| Compound | Space group | Case | Functional | Average volume per atom [Å³/atom] | experimental value |
|---|---|---|---|---|---|
| MgGeO3 | P21/m | +3.6% biaxial strain in the (001) plane | SevenNet-0+D3(BJ) (machine-learned potential) | 12.6 | unstrained MgGeO3 (C2/c): volume 10.88 Å³/atom (293 K, diffraction) |